Calculated properties

Within TASK, a neutral V_Ga center (site 3 of 3) in ordered Ga0.75Al0.25N (#160) (32-atom supercell) (remark: doubtful) is found to have a theoretical largest eigenvalue gap in the neighborhood of the Fermi level of 1.441 eV. Experiment gives Ga0.75Al0.25N (alloy, P63mc) a band gap of 3.95 eV (film, 106 nm, 300 K, spectroscopic ellipsometry).
Within HSE06, an atomically thin sheet of ordered GaTe0.25Se0.25S0.5 is found to have a theoretical largest eigenvalue gap in the neighborhood of the Fermi level of 2.437 eV and a theoretical HOMO-LUMO gap of 2.437 eV.